HSE06 predicts that CaScGa (P6_3/mmc) has a volume of 24 Å³ per atom.
MS0 gives ZrRhBi (F-43m) a volume of 22 Å³ per atom.
r2SCAN+rVV10 gives CoPt3Al4 (R3) (under 4.5 GPa) a density of states within about 0.2 eV of the Fermi level of 0.569 states/eV per atom.
Experimentally, CrB2 (P6/mmm) has a volume of 7.82 Å³/atom (diffraction). TM predicts that AlB2-type CrB2 has a volume of 8 Å³ per atom.
When Ga2S3 (Cc) at ambient pressure is measured, the band gap is 3.2 eV. HSE06 gives monoclinic Ga2S3 (Cc) (under 4 GPa) a theoretical smallest direct gap of 3.141 eV.
Stillinger-Weber (force field) gives Hg2Zn3SeTe4 (R3m) a lowest optical phonon at the zone centre (negative if imaginary) of 26.82 cm⁻¹.
PBEsol predicts that NiSnO3 (R-3) ([11-20] axis strained uniaxially by -1.5%) (remark: without LO-TO splitting) has a highest zone-center phonon of 591 cm⁻¹.
HSE06 gives LaFeGe3 (I4mm) a density of states within about 0.2 eV of the Fermi level of 0.330 states/eV per atom.
vdW-DF-cx predicts that MgCu2SnTe3Se (Cm) has a formation energy of -0.2 eV per atom.
r2SCAN predicts that CaMn2P2 (P-3m1) has a lowest optical phonon at the zone centre (negative if imaginary) of 133.8 cm⁻¹.
r2SCAN predicts that ScAsS (P4/nmm) (remark: doubtful) has a lowest optical phonon at the zone centre (negative if imaginary) of -242.2 cm⁻¹.
PBEsol predicts that Pt2Si2S5O (Cm) has a theoretical band gap of 1.1 eV.